Simulation summary

Formula; Symmetry; System; Functional; Result; experimental value
In2S3; C2/m; -; r2SCAN+D3(BJ); theoretical Eg (direct) 1.394 eV; In2S3 (β, I41/amd): smallest direct gap 2.03 eV (300 K, optical)
lead metastannate; R-3; lattice parameters set to CdSnO3 values; HLE17; theoretical Eg (direct) 2.828 eV; unstrained PbSnO3 (Fd-3m): band gap 2.8 eV (powder, UV-vis diffuse reflectance)
barium trisulfide; Aea2; -1.2% [010] uniaxial strain; DD-PBE0+SOC; theoretical Eg (direct) 2.652 eV; BaS3 (P-421m): optical gap 2.6 eV (give or take 0.1, at room temperature, from a Tauc plot of transmittance, on a polycrystalline film)
BiLaNa2Se4; P2/m; -; B3PW91; theoretical Eg (direct) 2.848 eV; -
cesium silver bismuth bromide; Fm-3m; -; DFT-HSE06; theoretical Eg (direct) 3.238 eV; Cs2AgBiBr6 (Fm-3m): smallest direct gap 2.5 eV (film, optical absorption)
ScNbO4; Pnc2; -; DFT-HSE06; theoretical Eg (direct) 5.022 eV; ScNbO4 (P2/c): optical gap 4.8 eV (from a fit with excitons, not a Tauc plot, at room temperature, by diffuse reflectance, on a powder)
Sr2AuP; R3m; on the lattice of Ba2AuP; GW (G0W0 from r2SCAN); theoretical Eg (direct) 1.649 eV; -
Ge5Si2Sn; R3m; -; MS-PBEl; theoretical Eg (direct) 0.241 eV; -
HgMgSe2; Cm; pressure: 4 GPa; DFT-PBEsol; theoretical Eg (direct) 0.765 eV; -
lanthanum arsenate; I41/amd; lattice parameters set to LaVO4 values; PBEsol0; theoretical Eg (direct) 6.723 eV; -
Cu2In2S3Te; C2; +3.6% shear strain between [100] and [010]; DFT-HSE06; "theoretical Eg (direct) 1.123 eV; ΔE vs. the undeformed cell 3.411 meV atom⁻¹; tangential stress 1.283 GPa"; -
rock salt aluminum nitride; -; biaxially strained by -2% in the (110) plane; DFT (LDA); theoretical Eg (direct) 6.256 eV; AlN (F-43m): smallest direct gap 5.93 eV (film, spectroscopic ellipsometry)
Na2ZrF6; P-62m; -; DFT-PBEsol; theoretical Eg (direct) 6.907 eV; -
HfV2O7; Pa-3; -; r2SCAN+D3(BJ)-ATM; theoretical Eg (direct) 3.076 eV; -
GeGa2O4; Ama2; -1% biaxial strain in the (010) plane; DFT-HSE06; theoretical Eg (direct) 4.731 eV; -
K2HgSe2; I4/mmm; -; evGW@r2SCAN; theoretical Eg (direct) 4.132 eV; -
Ge2Si; Imm2; -1.5% [001] uniaxial strain; DFT (LDA); theoretical Eg (direct) 0.975 eV; -
LaHBrI; R3m; at 2 GPa; HSE06+D3; theoretical Eg (direct) 4.365 eV; -
MgSSe2Zn2; P3m1; -; DFT-HSE06; theoretical Eg (direct) 1.506 eV; -
AlBiCdTe; R3m; -; M08-HX; theoretical Eg (direct) 2.553 eV; -
AgCdNaO4Sn; I-4; -; optB86b-vdW; theoretical Eg (direct) 0.281 eV; -
2H-WTe2; P63/mmc; -; DFT-HSE06; theoretical Eg (direct) 1.354 eV; -
In2O3; Pbcn; +3% biaxial strain in the (010) plane, other dimensions held; PBE0-1/3; "theoretical Eg (direct) 3.711 eV; ΔE vs. the undeformed cell 27.71 meV atom⁻¹; mean in-plane normal stress in the tension-positive convention 11.34 GPa"; unstrained In2O3 (cubic, Ia-3): band gap 2.8 eV
HfO4Pb2; P42/mbc; -; r2SCANh; theoretical Eg (direct) 3.410 eV; -